Simulation summary

cubic WO3, +1% biaxial strain in the (001) plane
functional: GGA-PBE
remark: without LO-TO splitting
highest optical phonon frequency at Γ: 545 cm⁻¹

LaB6 in Pm-3m
functional: DFT-LDA
remark: without LO-TO splitting
highest optical phonon frequency at Γ: 1292 cm⁻¹
experiment: highest zone-centre phonon 1242 cm⁻¹ (A1g mode, Raman)

MgZn2SSe2 in P3m1
functional: GGA-PBEsol
remark: without LO-TO splitting
highest optical phonon frequency at Γ: 344 cm⁻¹

GaInTe2 in P6_3mc
functional: PET-OMAD-S+D3(BJ) (machine-learned potential)
remark: without LO-TO splitting
highest optical phonon frequency at Γ: 250 cm⁻¹

Al2NP in P3m1
functional: r2SCAN meta-GGA
remark: without LO-TO splitting
highest optical phonon frequency at Γ: 665 cm⁻¹

In3GaSb2As2 in P-4m2
functional: r2SCAN meta-GGA
remark: without LO-TO splitting
highest optical phonon frequency at Γ: 232 cm⁻¹

WTaB4 in P-6m2
functional: PET-OMat-S (machine-learned potential)
remark: without LO-TO splitting
highest optical phonon frequency at Γ: 896 cm⁻¹

PbVO4 in Cmmm
functional: PET-OMat-S (machine-learned potential)
remark: not the ground state; without LO-TO splitting
highest optical phonon frequency at Γ: 682 cm⁻¹

ZrSnS4, sheet
functional: GGA-PBE
remark: without LO-TO splitting
highest optical phonon frequency at Γ: 335 cm⁻¹

Zr2ScNaO6 in Pmm2
functional: SevenNet-l3i5 (machine-learned potential)
remark: without LO-TO splitting
highest optical phonon frequency at Γ: 760 cm⁻¹

hexagonal diamond Si, +1.2% biaxial strain in the (0001) plane
functional: r2SCAN meta-GGA
remark: without LO-TO splitting
highest optical phonon frequency at Γ: 508 cm⁻¹
experiment: unstrained Si (4-layer polytype, P63/mmc): highest zone-centre phonon 516 cm⁻¹ (powder, Raman at room temperature)

AgSbO2 in P4mm
functional: SevenNet-l3i5+D3(BJ) (machine-learned potential)
remark: without LO-TO splitting
highest optical phonon frequency at Γ: 530 cm⁻¹